In₅AlAs₆ [P1], point defect Pb_In (site 2 of 5), 1 in every 20 substituted | PBEsol (remark: doubtful) | substitution energy E_sub: 1.05 eV
Sb2S3, sheet | PBEsol+D3(BJ) | electron affinity: 4.69 eV
AuSn₂Sb₂ [C2/c], (001) surface, 13.0-Å-thick slab | r2SCAN | work function: 4.20 eV
ScPdZnAl [F4̄3m] | PBE | compression modulus: 109 GPa
half-Heusler MnCoSb, point defect Ni_Co, 1 in every 8 substituted | PBEsol (remark: doubtful: the average over energy may be far from the value at the Fermi level itself, and can even change the other way) | spin polarization ratio near the Fermi energy: 69.17 %
TaNbC, (112̄0) thin film, slab thickness of about 9 Å | PBEsol | work function: 3.56 eV
galena (PbS), neutral point defect S_Pb, 32-atom supercell | PBE | M_tot per cell: 2 μB | largest atomic spin magnetic moment: 0.427 μB
MoCoSi [F4̄3m], (110) surface, 7.8-Å-thick slab | PET-OMat-S (machine-learned potential) | specific surface energy: 1.89 J m-2
TiNbRuAl2 [I4mm], (110) surface, 4.3 Å film | LDA | work function: 4.11 eV
TaWSSe₃ [P3m1], point defect Bi_S, 1 in every 4 substituted | PET-OMAD-S (machine-learned potential) (remark: doubtful: it includes the strain energy of another functional's geometry) | substitution energy E_sub: 2.64 eV
Co₃Ni₂Si₁₀ [R3̄m], point defect Au_Ni, x_Au = 16.7% | PBEsol | density of states N(E) averaged over approximately E_F ± 0.4 eV: 0.231 states/eV per atom
TiSeS, two-dimensional (2D) nanosheet | PBEsol (remark: doubtful: it includes the strain energy of another functional's geometry) | enthalpy of mixing from the two-dimensional end members TiS₂ and TiSe₂ of the same structure type: -8.507 meV per atom
rh-In₂O₃ | PBEsol | E_f: -1.66 eV atom⁻¹; vs lab value: formation enthalpy -925.92 kJ/mol, or -1.9193 eV/atom (α, 298 K)
GaAs | MS2 | calculated energy gap: 0.53 eV; vs lab value: band gap 1.43 eV (zincblende)
ordered In₀.₅Ga₀.₅Se₀.₅Te₀.₅, neutral point defect Se_Te in a sheet, 36-atom supercell | PBE | thickness excluding van der Waals radii: 5.269 Å | average outward breathing displacement of the defect's nearest neighbours: -0.064 Å | maximum change in position of a host atom: 0.083 Å
tetragonal PbTiO3 [P4mm], neutral O vacancy (1-fold site), 30-atom cell | PBE0 | calculated widest DOS gap near the Fermi level E_F: 1.736 eV | calculated HOMO-LUMO gap: 1.710 eV
ordered CdSn₀.₅Ge₀.₅O₃ [R3], point defect Al_Ge, 1 in every 4 substituted | PBEsol (remark: doubtful) | M_tot per cell: 0.449 μB | largest atomic spin magnetic moment: 0.027 μB
SnGeSSe3 [P3m1], P substituting for Se (site 3 of 3), 1 in 12 | PBE+D3(BJ) (remark: doubtful) | M_tot per cell: 0.187 μB | largest atomic spin magnetic moment: 0.040 μB
InSb, (010) film, about 9 Å thick, with Bi for the outermost Sb | LDA | average nearest-neighbor distance ⟨d_NN⟩: 3.020 Å | thickness excluding van der Waals radii: 6.122 Å | separation between a replacement atom and the closest atom in the rest of the thin film: 3.032 Å
HfNbS₄ [P2/m] | PBE+D3(BJ) | cell parameter a: 5.727 Å | unit-cell parameter b: 3.441 Å | unit-cell edge length c: 5.994 Å | density: 5.618 g/cm^3 | average nearest-neighbor distance ⟨d_NN⟩: 2.484 Å | cell angle beta (conventional cell): 90.24 degrees
Cu₄SnP₁₀ [R3m], point defect Ge_P (site 4 of 4), x_Ge = 10% | r2SCAN | cell parameter a: 7.357 Å | unit-cell edge length c: 17.76 Å | mean dopant–neighbour distance over the 3 closest atoms: 2.350 Å | ΔV_atom/V_atom: 2.340 %
V4GaS8 [F-43m], (001) surface, 9.8 Å film | PBE | work function: 5.14 eV
MnFeCl4 [C2/m] | rev-vdW-DF2+U | largest atomic spin magnetic moment: 4.611 μB
Pd₂InSb, (100) thin film, approximately 8 Å thick, indexed in the ordered unit cell, with Al on the outermost In sites | PBE | calculated energy gap: 0.00 eV
Fe2O3 [R-3c], (0001) surface, 4.4 Å film | MACE-MPA-0 (machine-learned potential) | specific surface energy: 0.91 J m-2; vs lab value: Fe2O3 (haematite, R-3c): mean surface energy 1.357 J/m² (surface free energy in vacuo)
HPbOBr [Pnma] | r2SCAN | cell parameter a: 7.433 Å | unit-cell parameter b: 4.105 Å | unit-cell edge length c: 10.08 Å; vs lab value: a = 7.384, b = 4.089, c = 10.01 Å (Guinier powder X-ray diffraction, on the paper's own axes)
zinc-blende Si₀.₅Ge₀.₅ [F4̄3m], (110) surface, H-terminated 9.8 Å slab | PBE+D2 | calculated direct band gap: 1.086 eV
IrRh₂Sn [I4/mmm], point defect Ag_Ir, 1 in every 8 substituted | PBE (remark: doubtful: it includes the strain energy of another functional's geometry) | substitution energy E_sub: -0.50 eV
ordered Ta₀.₂₅Nb₀.₇₅C [Pm3̄m] | PET-OMat-S (machine-learned potential) | mean atomic volume: 11.4 Å³/atom
D0a TaNi₃ | PBE | cell parameter a: 4.251 Å | unit-cell parameter b: 5.115 Å | unit-cell edge length c: 4.551 Å | density: 11.98 g/cm^3 | average nearest-neighbor distance ⟨d_NN⟩: 2.536 Å | minimum interatomic distance: 2.528 Å; vs lab value: a = 4.24, b = 5.1, c = 4.52 Å (diffraction, on the paper's own axes)
BAs [P6₃/mmc], two-dimensional (2D) nanosheet, 3 monolayers | rev-vdW-DF2 (remark: doubtful) | thickness excluding van der Waals radii: 7.399 Å
SnSb₂Se₂Te₂ [R3m], two-dimensional (2D) nanosheet, 1-layer-thick film | PBE+D3(BJ) (remark: doubtful) | electron affinity: 4.64 eV